{"formula": "KNbO3", "sg": "Pm-3m", "xc": "PET-OMAD-S (machine-learned potential)", "V/N [Å3/atom]": 13, "lab value": "KNbO3 (P4mm): volume 12.98 Å³/atom (diffraction)"}
{"formula": "Ba₂CaHf₂ZrO₉", "sg": "Amm2", "xc": "PBEsol", "V/N [Å3/atom]": 14}
{"formula": "W₃S₃TeSe₂", "sg": "Cm", "xc": "r2SCAN+D3(BJ)", "V/N [Å3/atom]": 20}
{"formula": "MgZn₂O₃", "sg": "P31m", "xc": "PBEsol", "V/N [Å3/atom]": 12}